Relaxed structures from a DFT study of Re on Si's site in SiC (F-43m)

They can include metastable forms and reference structures, such as a clean host or a free molecule. Learned potentials proposed many of the starting structures, and made any amorphous part.

A periodic cell (C36ReSi35, charge -1), relaxed in HSE06:
72
Lattice="0 -4.3567 8.7134 8.7134 0 4.3567 -4.3567 8.7134 0" pbc="T T T"
C 1.149 1.172 1.147
C -1.1 3.27 1.086
Si 2.178 0.011 2.195
Si 0.003 2.197 2.177
Si -2.189 4.354 2.178
Si 2.174 4.354 2.175
Si -0.009 6.533 2.177
C -1.093 1.09 3.25
C 1.085 -1.09 3.266
C 3.284 1.09 3.283
C 1.089 3.278 3.272
C -1.1 5.442 3.265
C 3.252 5.447 3.269
C 1.072 7.62 3.262
Si -0.011 0.003 4.338
Si 6.52 2.187 4.341
Si -0.004 4.348 4.348
Si 4.361 0.001 4.361
Si 2.176 2.179 4.352
Si 4.341 4.366 4.354
Si -2.191 6.535 4.351
Si 2.138 6.529 4.359
C 3.262 -1.094 5.441
C 1.085 1.085 5.433
C 5.439 1.092 5.447
C -1.083 3.254 5.418
C 3.26 3.269 5.446
C -3.282 5.443 5.438
C 1.064 5.42 5.448
C 5.434 5.443 5.45
C 3.184 7.556 5.501
Si -0.022 -2.174 6.532
Si 2.17 -0.003 6.526
Si 6.513 -0.01 6.533
Si -0.004 2.169 6.524
Si 4.349 2.178 6.532
Si 2.165 4.347 6.537
Si -2.168 4.354 6.493
Si -0.01 6.528 6.53
Si 4.338 6.527 6.557
C -3.174 3.156 7.514
C 1.087 -1.09 7.611
C 5.424 -1.102 7.621
C -1.074 1.058 7.612
C 3.257 1.087 7.618
C 1.071 3.256 7.621
C 5.436 3.262 7.624
C -1.11 5.441 7.615
C 3.255 5.415 7.64
Si 2.175 -2.154 8.712
Si 6.522 -2.186 8.706
Si 0.001 -0.019 8.707
Si 4.351 -0.01 8.701
Si -2.15 2.135 8.715
Si 2.165 2.174 8.71
Si 6.531 2.171 8.699
Re -4.269 4.261 8.69
Si 4.343 4.345 8.721
Si -0.021 4.355 8.704
C 5.419 -3.272 9.783
C 3.277 -1.075 9.797
C 7.615 -1.082 9.773
C 1.079 1.082 9.799
C 5.444 1.066 9.772
C -1.101 3.262 9.801
C 3.252 3.259 9.804
Si 4.353 -2.175 10.888
Si 6.529 -0.01 10.878
Si 4.343 2.143 10.851
Si 2.159 4.367 10.896
C 7.56 -3.214 11.942
C 5.424 -1.069 11.976

A periodic cell (C36ReSi35, charge -3, net moment 2 μB), relaxed in HSE06:
72
Lattice="0 -4.3567 8.7134 8.7134 0 4.3567 -4.3567 8.7134 0" pbc="T T T"
C -1.089 3.274 1.092
C 1.176 1.154 1.151
Si 2.192 0.012 2.177
Si 0.011 2.174 2.158
Si -2.176 4.358 2.179
Si 2.184 4.358 2.183
Si -0.002 6.539 2.182
C 1.098 -1.086 3.271
C -1.082 1.096 3.265
C 3.285 1.094 3.291
C 1.093 3.276 3.272
C -1.091 5.445 3.27
C 3.262 5.448 3.271
C 1.068 7.624 3.27
Si -0.001 0.007 4.348
Si 4.362 0.006 4.369
Si -2.173 2.175 4.355
Si 2.184 2.188 4.356
Si 6.535 2.189 4.359
Si 0.004 4.352 4.35
Si 4.35 4.375 4.358
Si -2.18 6.538 4.36
Si 2.167 6.543 4.353
C 3.268 -1.09 5.45
C 1.095 1.089 5.44
C -1.076 3.263 5.421
C -3.268 5.446 5.448
C 1.073 5.434 5.444
C 5.439 1.099 5.454
C 3.266 3.279 5.452
C 5.451 5.45 5.451
C 3.155 7.556 5.535
Si -0.013 -2.17 6.54
Si 4.361 -2.177 6.537
Si 2.177 -0.001 6.535
Si 6.521 0.011 6.546
Si -0.001 2.174 6.53
Si 4.352 2.186 6.536
Si -2.149 4.363 6.521
Si 2.173 4.362 6.535
Si 4.356 6.536 6.549
C -3.134 3.166 7.525
C 1.098 -1.094 7.623
C 5.425 -1.084 7.637
C -1.066 1.064 7.622
C 3.262 1.091 7.623
C 1.083 3.263 7.621
C 5.444 3.268 7.629
C -1.084 5.45 7.622
C 3.264 5.436 7.64
Si 2.183 -2.177 8.726
Si 6.526 -2.176 8.714
Si 0.01 -0.011 8.715
Si 4.351 0.004 8.718
Si -2.143 2.166 8.718
Si 2.176 2.179 8.714
Si -0.007 4.362 8.706
Si 4.35 4.355 8.722
C 5.429 -3.267 9.786
C 3.277 -1.072 9.807
C 7.621 -1.079 9.783
C 1.091 1.086 9.807
C 5.443 1.082 9.785
C -1.073 3.265 9.805
C 3.259 3.262 9.799
Si 4.357 -2.172 10.896
Si 6.533 0.004 10.889
Si 4.35 2.177 10.89
Si 2.168 4.358 10.9
C 7.53 -3.191 11.922
C 5.433 -1.063 11.983
Re 4.357 4.261 13.031

A periodic cell (C36ReSi35, charge -2, net moment 1 μB), relaxed in HSE06:
72
Lattice="0 -4.3567 8.7134 8.7134 0 4.3567 -4.3567 8.7134 0" pbc="T T T"
C 1.168 1.161 1.138
C -1.104 3.268 1.08
Si 2.183 0.007 2.18
Si 0.002 2.188 2.161
Si -2.193 4.355 2.173
Si -0.013 6.533 2.172
C -1.094 1.09 3.247
C 1.084 -1.087 3.261
C 3.277 1.092 3.283
C 1.086 3.277 3.262
C -1.104 5.443 3.262
C 3.248 5.454 3.265
C 1.059 7.621 3.259
Si -0.012 0.003 4.34
Si 2.173 2.183 4.349
Si 6.511 2.185 4.343
Si -0.005 4.349 4.342
Si 4.353 0.004 4.362
Si 4.34 4.374 4.351
Si -2.195 6.535 4.351
Si 2.129 6.534 4.353
C 3.257 -1.093 5.441
C 1.083 1.088 5.431
C 5.426 1.099 5.445
C -1.083 3.259 5.413
C 3.256 3.276 5.441
C -3.283 5.443 5.439
C 1.064 5.423 5.442
C 5.434 5.447 5.446
C 3.151 7.568 5.492
Si -0.025 -2.185 6.54
Si 2.164 -0.002 6.524
Si 6.503 0.004 6.527
Si -0.007 2.172 6.521
Si 4.342 2.183 6.529
Si -2.161 4.363 6.498
Si 2.164 4.354 6.531
Si -0.007 6.533 6.527
Si 4.34 6.541 6.537
C -3.148 3.168 7.517
C 1.084 -1.095 7.611
C 5.422 -1.091 7.625
C -1.074 1.062 7.612
C 3.251 1.09 7.616
C 1.073 3.26 7.617
C 5.433 3.265 7.623
C -1.097 5.446 7.61
C 3.255 5.429 7.63
Si 2.179 -2.164 8.708
Si 6.521 -2.18 8.704
Si -0.001 -0.016 8.706
Si 4.348 0.001 8.703
Si -2.15 2.148 8.717
Si 2.163 2.175 8.71
Si 6.533 2.175 8.697
Re -4.288 4.257 8.688
Si -0.017 4.36 8.699
Si 4.34 4.353 8.716
C 5.419 -3.266 9.777
C 3.273 -1.071 9.794
C 7.614 -1.085 9.779
C 1.077 1.083 9.797
C 5.444 1.077 9.774
C -1.088 3.262 9.798
C 3.249 3.263 9.803
Si 4.348 -2.174 10.886
Si 2.173 0.002 10.883
Si 6.528 -0.002 10.88
Si 4.345 2.154 10.858
Si 2.145 4.366 10.892
C 7.527 -3.223 11.946
C 5.423 -1.062 11.971

A periodic cell (C36ReSi35, net moment 3 μB), relaxed in HSE06 with forces of up to 0.18 eV/Å left:
72
Lattice="0 -4.3567 8.7134 8.7134 0 4.3567 -4.3567 8.7134 0" pbc="T T T"
C 1.179 1.14 1.136
C -1.091 3.268 1.089
Si 2.213 -0.008 2.193
Si -0.002 2.192 2.188
Si -2.18 4.356 2.183
Si -0.001 6.526 2.18
C 1.093 -1.087 3.267
C -1.089 1.093 3.264
C 3.28 1.093 3.281
C 1.09 3.276 3.272
C -1.091 5.442 3.27
C 3.258 5.448 3.269
C 1.074 7.621 3.268
Si 2.147 6.519 4.349
Si 0.001 0.008 4.352
Si 4.357 0.003 4.366
Si -2.177 2.181 4.357
Si 2.18 2.182 4.357
Si 6.505 2.198 4.368
Si 0 4.352 4.355
Si 4.35 4.368 4.357
Si -2.177 6.534 4.358
C 3.268 -1.091 5.447
C 1.092 1.091 5.443
C -1.083 3.263 5.433
C 3.265 3.274 5.445
C -3.268 5.441 5.444
C 1.08 5.435 5.447
C 5.447 5.446 5.449
C 5.434 1.095 5.452
C 3.185 7.578 5.493
Si 0.007 -2.166 6.52
Si 4.364 -2.174 6.534
Si 2.179 0.002 6.532
Si 6.511 0.017 6.548
Si 0.002 2.177 6.534
Si 4.347 2.184 6.538
Si -2.154 4.366 6.522
Si 2.177 4.357 6.536
Si 4.364 6.522 6.552
C 1.097 -1.096 7.622
C 5.436 -1.086 7.633
C -1.072 1.073 7.624
C 3.264 1.089 7.624
C -3.183 3.214 7.579
C 1.09 3.264 7.622
C 5.442 3.266 7.627
C -1.076 5.445 7.615
C 3.266 5.439 7.634
Re 0.003 -4.352 8.713
Si 2.212 -2.167 8.701
Si 6.533 -2.175 8.713
Si 0.01 -0.009 8.713
Si 4.357 0.005 8.714
Si -2.147 2.157 8.724
Si 2.175 2.173 8.713
Si 0.001 4.356 8.703
Si 4.353 4.352 8.719
C 5.436 -3.266 9.788
C 3.279 -1.074 9.803
C 7.625 -1.08 9.793
C 1.089 1.084 9.804
C 5.45 1.087 9.796
C -1.075 3.262 9.802
C 3.263 3.261 9.808
Si 4.358 -2.175 10.891
Si 2.18 -0.002 10.889
Si 6.537 0.004 10.893
Si 4.351 2.159 10.881
Si 2.146 4.346 10.877
C 7.539 -3.218 11.934
C 5.435 -1.069 11.981

A periodic cell (C36ReSi35, charge +3), relaxed in DD-RSH-CAM:
72
Lattice="0 -4.3567 8.7134 8.7134 0 4.3567 -4.3567 8.7134 0" pbc="T T T"
Re 0.003 0.003 0.002
C 1.1 1.103 1.096
C -1.09 3.273 1.091
Si 2.228 -0.044 2.225
Si -0.046 2.223 2.227
Si -2.18 4.356 2.197
Si 0.003 6.516 2.176
C 1.092 -1.089 3.275
C -1.096 1.092 3.277
C 3.268 1.094 3.268
C 1.093 3.264 3.27
C -1.086 5.444 3.269
C 3.266 5.434 3.262
C 1.085 7.622 3.265
Si 2.135 6.487 4.309
Si 0.005 0.009 4.365
Si 4.351 -0.002 4.359
Si 2.178 2.178 4.364
Si 6.486 2.226 4.404
Si 4.351 4.349 4.363
Si -0.001 4.356 4.352
Si -2.16 6.538 4.359
C 3.271 -1.086 5.446
C 1.087 1.091 5.444
C 5.435 1.092 5.447
C -1.089 3.262 5.443
C 3.266 3.268 5.444
C -3.267 5.447 5.44
C 1.096 5.448 5.45
C 5.446 5.438 5.449
C 3.265 7.617 5.456
Si 4.365 -2.167 6.524
Si 0.046 -2.127 6.487
Si 2.187 0.016 6.524
Si 0.008 2.18 6.534
Si 4.343 2.189 6.543
Si -2.132 4.402 6.491
Si 2.182 4.351 6.534
Si 6.487 0.048 6.58
Si 4.402 6.489 6.585
C 1.092 -1.078 7.619
C 5.444 -1.094 7.626
C -1.088 1.089 7.619
C 3.268 1.088 7.624
C -3.257 3.257 7.622
C 1.089 3.27 7.62
C 5.442 3.267 7.627
C -1.079 5.45 7.621
C 3.263 5.446 7.626
Si 6.538 -2.178 8.714
Si 2.226 -2.129 8.665
Si 0.004 0.005 8.716
Si 4.348 0.003 8.708
Si 2.169 2.17 8.698
Si 6.523 2.189 8.722
Si 0.009 4.352 8.706
Si 4.359 4.353 8.709
Si -2.131 2.129 8.759
C 5.446 -3.263 9.802
C 3.273 -1.092 9.806
C 7.619 -1.085 9.802
C 1.091 1.085 9.799
C 5.449 1.089 9.809
C -1.081 3.265 9.802
C 3.263 3.265 9.794
Si 4.308 2.131 10.844
Si 2.132 4.31 10.842
Si 4.358 -2.181 10.893
Si 2.169 -0.01 10.881
Si 6.536 0.001 10.898
C 7.62 -3.259 11.975
C 5.444 -1.089 11.978

A periodic cell (C36ReSi35, charge +2, net moment 1 μB), relaxed in DD-RSH-CAM with forces of up to 0.22 eV/Å left:
72
Lattice="0 -4.3567 8.7134 8.7134 0 4.3567 -4.3567 8.7134 0" pbc="T T T"
C 1.132 1.097 1.12
C -1.09 3.272 1.087
Si 2.222 -0.029 2.217
Si -0.028 2.213 2.209
Si -2.183 4.358 2.188
Si 0 6.523 2.174
C 1.089 -1.087 3.271
C -1.095 1.099 3.273
C 3.277 1.093 3.274
C 1.095 3.269 3.267
C -1.091 5.445 3.264
C 3.265 5.443 3.263
C 1.083 7.62 3.263
Si 0 4.359 4.348
Si 2.146 6.504 4.325
Si 0.001 0.01 4.359
Si 4.358 0.002 4.361
Si -2.186 2.193 4.361
Si 2.18 2.18 4.36
Si 6.499 2.217 4.382
Si 4.349 4.356 4.358
Si -2.168 6.54 4.355
C 3.268 -1.085 5.443
C 1.088 1.092 5.441
C 5.438 1.1 5.447
C -1.083 3.269 5.434
C 3.263 3.274 5.443
C 5.442 5.445 5.444
C -3.27 5.452 5.437
C 1.091 5.451 5.447
C 3.23 7.631 5.477
Si 4.361 -2.164 6.527
Si 0.025 -2.14 6.499
Si 2.183 0.012 6.525
Si 0.004 2.182 6.529
Si 4.343 2.19 6.538
Si -2.141 4.394 6.491
Si 2.177 4.357 6.532
Si 6.492 0.04 6.574
Si 4.383 6.507 6.567
C 1.088 -1.084 7.618
C 5.435 -1.085 7.63
C -1.087 1.089 7.618
C 3.264 1.091 7.622
C -3.229 3.271 7.593
C 1.086 3.271 7.617
C 5.44 3.27 7.624
C 3.26 5.449 7.625
C -1.085 5.455 7.614
Re 0.001 -4.349 8.712
Si 6.529 -2.175 8.711
Si 2.211 -2.141 8.681
Si 0.003 0.003 8.711
Si 4.346 0.005 8.71
Si -2.147 2.146 8.738
Si 2.169 2.174 8.699
Si -0.001 4.357 8.7
Si 4.355 4.358 8.71
C 5.433 -3.264 9.79
C 3.27 -1.085 9.805
C 7.614 -1.082 9.798
C 1.088 1.086 9.797
C 5.447 1.095 9.804
C -1.084 3.264 9.798
C 3.262 3.263 9.793
Si 2.134 4.326 10.845
Si 4.355 -2.179 10.888
Si 2.172 -0.003 10.882
Si 6.532 0.006 10.893
Si 4.323 2.149 10.858
C 7.579 -3.262 11.943
C 5.439 -1.084 11.975

A periodic cell (C36ReSi35, charge +1, net moment 2 μB), relaxed in DD-RSH-CAM:
72
Lattice="0 -4.3567 8.7134 8.7134 0 4.3567 -4.3567 8.7134 0" pbc="T T T"
C 1.147 1.148 1.144
C -1.089 3.271 1.091
Si 2.211 -0.014 2.208
Si -0.012 2.209 2.205
Si -2.178 4.356 2.187
Si 2.177 4.354 2.177
Si 0.002 6.527 2.178
C 1.093 -1.089 3.272
C -1.091 1.094 3.267
C 3.28 1.094 3.279
C 1.094 3.277 3.278
C -1.088 5.445 3.269
C 3.264 5.442 3.268
C 1.085 7.622 3.267
Si 2.149 6.507 4.341
Si 0.002 0.01 4.353
Si 4.361 0.001 4.364
Si -2.181 2.182 4.358
Si 2.181 2.182 4.362
Si 6.507 2.209 4.373
Si 0.001 4.357 4.357
Si 4.351 4.361 4.361
Si -2.171 6.537 4.358
C 3.27 -1.089 5.446
C 1.091 1.09 5.442
C 5.443 1.093 5.449
C -1.082 3.26 5.434
C 3.268 3.271 5.447
C -3.268 5.446 5.441
C 1.083 5.44 5.453
C 5.447 5.441 5.45
C 3.218 7.575 5.498
Si 4.358 -2.175 6.532
Si 0.017 -2.147 6.505
Si 2.183 0.007 6.53
Si 0.005 2.176 6.532
Si 4.351 2.184 6.539
Si -2.154 4.372 6.505
Si 2.178 4.353 6.537
Si 6.508 0.019 6.561
Si 4.375 6.507 6.568
C 1.095 -1.087 7.619
C 5.434 -1.094 7.63
C -1.077 1.077 7.62
C 3.267 1.09 7.623
C -3.216 3.213 7.574
C 1.086 3.265 7.623
C 5.445 3.266 7.627
C -1.09 5.446 7.618
C 3.264 5.434 7.637
Re 0.007 -4.356 8.715
Si 6.532 -2.178 8.713
Si 2.208 -2.149 8.696
Si 0.007 -0.004 8.714
Si 4.354 0.002 8.711
Si -2.148 2.146 8.731
Si 2.174 2.174 8.708
Si 4.357 4.35 8.717
Si -0.003 4.354 8.705
C 5.432 -3.265 9.793
C 3.278 -1.079 9.805
C 7.62 -1.077 9.788
C 1.091 1.085 9.802
C 5.449 1.082 9.794
C -1.086 3.263 9.803
C 3.264 3.262 9.801
Si 4.357 -2.175 10.893
Si 6.535 0.002 10.89
Si 4.337 2.147 10.863
Si 2.149 4.34 10.863
C 7.572 -3.214 11.929
C 5.436 -1.076 11.979

A periodic cell (C36ReSi35, net moment 1 μB), relaxed in DD-RSH-CAM:
72
Lattice="0 -4.3567 8.7134 8.7134 0 4.3567 -4.3567 8.7134 0" pbc="T T T"
C -1.09 3.271 1.092
C 1.143 1.145 1.152
Si 2.204 0.004 2.207
Si 0.004 2.202 2.191
Si -2.179 4.356 2.185
Si 2.176 4.354 2.183
Si -0.001 6.532 2.181
C 1.094 -1.09 3.274
C -1.088 1.096 3.266
C 3.287 1.092 3.292
C 1.094 3.277 3.285
C -1.091 5.445 3.27
C 3.263 5.445 3.274
C 1.083 7.621 3.272
Si 0 0.007 4.351
Si 4.365 0.002 4.37
Si -2.177 2.179 4.355
Si 2.183 2.181 4.365
Si 6.527 2.196 4.358
Si 0.001 4.354 4.357
Si 4.351 4.361 4.361
Si -2.177 6.537 4.36
Si 2.148 6.514 4.357
Re 4.367 8.643 4.361
C 1.091 1.087 5.444
C -1.078 3.26 5.43
C -3.271 5.448 5.444
C 3.269 -1.09 5.45
C 5.447 1.095 5.453
C 3.267 3.272 5.453
C 1.075 5.435 5.457
C 5.443 5.445 5.452
C 3.193 7.565 5.529
Si -0.004 -2.158 6.525
Si 4.351 -2.178 6.541
Si 2.179 0.001 6.535
Si 0.003 2.173 6.532
Si 4.354 2.182 6.54
Si -2.155 4.364 6.502
Si 2.173 4.352 6.543
Si 6.503 0.01 6.568
Si 4.361 6.51 6.574
C -3.195 3.199 7.546
C 1.092 -1.09 7.623
C 5.424 -1.094 7.638
C -1.076 1.071 7.621
C 3.264 1.09 7.625
C 1.08 3.262 7.625
C 5.444 3.267 7.63
C -1.1 5.445 7.623
C 3.259 5.427 7.646
Si 2.183 -2.161 8.718
Si 6.524 -2.18 8.717
Si 0.006 -0.01 8.715
Si 4.348 -0.003 8.716
Si -2.152 2.151 8.72
Si 2.171 2.175 8.713
Si 4.353 4.349 8.725
Si -0.013 4.356 8.707
C 5.42 -3.268 9.788
C 3.273 -1.079 9.809
C 7.619 -1.079 9.784
C 1.087 1.085 9.806
C 5.447 1.077 9.789
C -1.091 3.262 9.805
C 3.259 3.26 9.804
Si 4.354 -2.175 10.895
Si 6.534 -0.003 10.889
Si 4.345 2.149 10.864
Si 2.151 4.356 10.874
C 7.57 -3.22 11.925
C 5.434 -1.077 11.982

A periodic cell (C36ReSi35, charge -1), relaxed in DD-RSH-CAM:
72
Lattice="0 -4.3567 8.7134 8.7134 0 4.3567 -4.3567 8.7134 0" pbc="T T T"
C 1.149 1.172 1.148
C -1.099 3.269 1.085
Si 2.18 0.012 2.194
Si 0.005 2.197 2.178
Si -2.188 4.354 2.177
Si 2.174 4.354 2.176
Si -0.009 6.533 2.176
C -1.093 1.09 3.25
C 1.086 -1.09 3.265
C 3.284 1.09 3.283
C 1.09 3.279 3.274
C -1.099 5.442 3.264
C 3.253 5.447 3.269
C 1.074 7.62 3.263
Si -0.01 0.003 4.337
Si 6.52 2.188 4.34
Si -0.004 4.348 4.35
Si 4.362 0.001 4.361
Si 2.177 2.179 4.353
Si 4.342 4.367 4.353
Si -2.191 6.534 4.351
Si 2.139 6.526 4.36
C 3.262 -1.094 5.44
C 1.085 1.084 5.433
C 5.44 1.091 5.446
C -1.083 3.253 5.418
C 3.261 3.269 5.446
C -3.281 5.442 5.438
C 1.063 5.42 5.449
C 5.435 5.444 5.449
C 3.184 7.554 5.504
Si -0.021 -2.172 6.528
Si 2.171 -0.004 6.526
Si 6.513 -0.011 6.535
Si -0.004 2.168 6.524
Si 4.35 2.177 6.531
Si 2.164 4.346 6.537
Si -2.169 4.351 6.495
Si -0.011 6.527 6.531
Si 4.338 6.523 6.558
C -3.18 3.162 7.519
C 1.088 -1.092 7.612
C 5.422 -1.102 7.622
C -1.073 1.057 7.611
C 3.257 1.087 7.617
C 1.071 3.255 7.621
C 5.437 3.263 7.624
C -1.11 5.44 7.615
C 3.254 5.414 7.64
Si 2.176 -2.156 8.714
Si 6.521 -2.186 8.706
Si 0.001 -0.019 8.707
Si 4.351 -0.009 8.702
Si -2.152 2.138 8.711
Si 2.166 2.174 8.71
Si 6.531 2.171 8.699
Re -4.285 4.272 8.695
Si 4.344 4.344 8.721
Si -0.022 4.354 8.703
C 5.418 -3.272 9.782
C 3.277 -1.074 9.798
C 7.615 -1.081 9.771
C 1.08 1.082 9.799
C 5.444 1.066 9.772
C -1.101 3.261 9.801
C 3.253 3.258 9.803
Si 4.353 -2.175 10.888
Si 6.529 -0.01 10.877
Si 4.345 2.144 10.853
Si 2.159 4.367 10.892
C 7.56 -3.212 11.936
C 5.424 -1.069 11.976

A periodic cell (C36ReSi35, charge -3, net moment 2 μB), relaxed in DD-RSH-CAM:
72
Lattice="0 -4.3567 8.7134 8.7134 0 4.3567 -4.3567 8.7134 0" pbc="T T T"
C 1.176 1.155 1.15
C -1.089 3.274 1.092
Si 2.195 0.012 2.178
Si 0.011 2.177 2.16
Si -2.176 4.358 2.179
Si 2.184 4.358 2.183
Si -0.002 6.538 2.181
C 1.098 -1.087 3.269
C -1.082 1.095 3.263
C 3.284 1.094 3.29
C 1.092 3.276 3.273
C -1.09 5.445 3.27
C 3.262 5.448 3.271
C 1.069 7.623 3.27
Si -0.001 0.007 4.347
Si 4.361 0.006 4.369
Si -2.172 2.175 4.354
Si 2.185 2.188 4.357
Si 6.534 2.192 4.36
Si 0.003 4.352 4.351
Si 4.35 4.374 4.358
Si -2.178 6.537 4.36
Si 2.165 6.538 4.353
C 3.268 -1.09 5.449
C 1.095 1.088 5.439
C -1.077 3.262 5.422
C -3.268 5.445 5.449
C 1.073 5.434 5.444
C 5.439 1.099 5.454
C 3.266 3.279 5.452
C 5.451 5.449 5.451
C 3.158 7.554 5.531
Si -0.012 -2.167 6.539
Si 4.36 -2.177 6.537
Si 2.178 0 6.535
Si 6.521 0.011 6.545
Si 0 2.174 6.53
Si 4.351 2.186 6.537
Si -2.149 4.362 6.522
Si 2.174 4.363 6.536
Si 4.356 6.533 6.549
C -3.14 3.169 7.531
C 1.099 -1.093 7.623
C 5.425 -1.084 7.636
C -1.066 1.064 7.621
C 3.262 1.091 7.623
C 1.083 3.263 7.621
C 5.444 3.268 7.629
C -1.085 5.449 7.622
C 3.264 5.436 7.64
Si 2.186 -2.175 8.725
Si 6.526 -2.176 8.713
Si 0.01 -0.01 8.715
Si 4.351 0.004 8.717
Si -2.143 2.163 8.717
Si 2.176 2.179 8.715
Si -0.007 4.361 8.705
Si 4.35 4.356 8.723
C 5.429 -3.267 9.786
C 3.278 -1.072 9.808
C 7.62 -1.079 9.783
C 1.091 1.086 9.807
C 5.444 1.082 9.786
C -1.074 3.264 9.804
C 3.26 3.262 9.8
Si 4.356 -2.172 10.896
Si 6.533 0.004 10.89
Si 4.351 2.174 10.89
Si 2.166 4.358 10.897
C 7.531 -3.191 11.923
C 5.433 -1.064 11.983
Re 4.353 4.271 13.037

A periodic cell (C36ReSi35, charge -2, net moment 1 μB), relaxed in DD-RSH-CAM:
72
Lattice="0 -4.3567 8.7134 8.7134 0 4.3567 -4.3567 8.7134 0" pbc="T T T"
C 1.17 1.143 1.135
C -1.101 3.265 1.079
Si 2.196 0.005 2.179
Si 0.003 2.186 2.16
Si -2.191 4.354 2.169
Si -0.012 6.53 2.17
C 1.088 -1.088 3.258
C -1.094 1.092 3.25
C 3.277 1.093 3.286
C 1.086 3.274 3.263
C -1.102 5.441 3.259
C 3.252 5.454 3.265
C 1.059 7.62 3.26
Si -0.009 0.003 4.341
Si 6.514 2.184 4.346
Si -0.005 4.348 4.342
Re 4.377 8.624 4.345
Si 4.352 0.003 4.364
Si 2.174 2.182 4.353
Si 4.344 4.372 4.351
Si -2.191 6.534 4.35
Si 2.132 6.528 4.35
C 3.258 -1.094 5.441
C 1.084 1.085 5.432
C 5.426 1.099 5.444
C -1.083 3.26 5.413
C 3.256 3.277 5.44
C -3.279 5.444 5.438
C 1.066 5.427 5.441
C 5.437 5.449 5.441
C 3.146 7.567 5.505
Si -0.02 -2.181 6.533
Si 2.166 -0.004 6.524
Si 6.495 0.013 6.537
Si -0.007 2.171 6.52
Si 4.341 2.183 6.527
Si -2.156 4.365 6.501
Si 2.164 4.355 6.529
Si -0.006 6.535 6.528
Si 4.347 6.53 6.541
C -3.157 3.192 7.531
C 1.084 -1.099 7.614
C 5.42 -1.088 7.63
C -1.077 1.066 7.613
C 3.252 1.089 7.614
C 1.075 3.259 7.614
C 5.433 3.266 7.62
C -1.093 5.446 7.609
C 3.254 5.431 7.63
Si 2.181 -2.173 8.709
Si 6.518 -2.179 8.706
Si 0 -0.013 8.706
Si 4.344 0.003 8.708
Si -2.153 2.158 8.713
Si 2.164 2.173 8.708
Si 6.533 2.178 8.699
Si -0.016 4.359 8.695
Si 4.343 4.354 8.716
C 5.417 -3.266 9.773
C 3.268 -1.074 9.797
C 7.614 -1.085 9.779
C 1.079 1.082 9.797
C 5.444 1.081 9.778
C -1.083 3.261 9.795
C 3.248 3.261 9.8
Si 4.348 -2.176 10.884
Si 2.173 0.002 10.883
Si 6.528 0 10.881
Si 4.346 2.158 10.861
Si 2.136 4.361 10.879
C 7.524 -3.227 11.931
C 5.427 -1.066 11.97

A periodic cell (C36ReSi35, net moment 3 μB), relaxed in DD-RSH-CAM with forces of up to 0.17 eV/Å left:
72
Lattice="0 -4.3567 8.7134 8.7134 0 4.3567 -4.3567 8.7134 0" pbc="T T T"
C 1.179 1.141 1.137
C -1.091 3.268 1.089
Si 2.213 -0.008 2.194
Si -0.003 2.193 2.189
Si -2.18 4.357 2.184
Si -0.001 6.527 2.18
C 1.093 -1.087 3.267
C -1.089 1.093 3.264
C 3.28 1.093 3.281
C 1.09 3.276 3.272
C -1.091 5.442 3.27
C 3.258 5.447 3.27
C 1.074 7.621 3.268
Si 2.147 6.518 4.348
Si 0.001 0.008 4.352
Si 4.356 0.003 4.366
Si -2.178 2.181 4.357
Si 2.18 2.182 4.358
Si 6.505 2.199 4.369
Si 0 4.352 4.356
Si 4.351 4.368 4.357
Si -2.177 6.534 4.357
C 3.268 -1.092 5.447
C 1.091 1.091 5.443
C -1.083 3.263 5.433
C 3.265 3.274 5.445
C -3.268 5.441 5.444
C 1.08 5.435 5.447
C 5.447 5.446 5.449
C 5.434 1.095 5.451
C 3.186 7.577 5.493
Si 0.008 -2.165 6.52
Si 4.364 -2.175 6.533
Si 2.179 0.003 6.532
Si 6.511 0.017 6.548
Si 0.002 2.177 6.534
Si 4.348 2.184 6.537
Si -2.154 4.366 6.521
Si 2.177 4.357 6.535
Si 4.364 6.521 6.553
C 1.096 -1.096 7.623
C 5.436 -1.086 7.633
C -1.073 1.073 7.624
C 3.264 1.089 7.624
C -3.184 3.214 7.579
C 1.091 3.264 7.622
C 5.442 3.265 7.626
C -1.076 5.445 7.616
C 3.266 5.439 7.634
Re 0.003 -4.351 8.713
Si 2.212 -2.166 8.701
Si 6.533 -2.175 8.712
Si 0.01 -0.008 8.713
Si 4.357 0.005 8.713
Si -2.147 2.157 8.724
Si 2.175 2.173 8.712
Si 0.001 4.357 8.703
Si 4.354 4.352 8.718
C 5.436 -3.266 9.788
C 3.279 -1.074 9.803
C 7.625 -1.08 9.793
C 1.089 1.084 9.804
C 5.45 1.086 9.796
C -1.075 3.262 9.802
C 3.263 3.261 9.807
Si 4.358 -2.175 10.891
Si 2.179 -0.001 10.889
Si 6.537 0.005 10.894
Si 4.35 2.158 10.881
Si 2.147 4.346 10.876
C 7.54 -3.218 11.933
C 5.435 -1.07 11.98
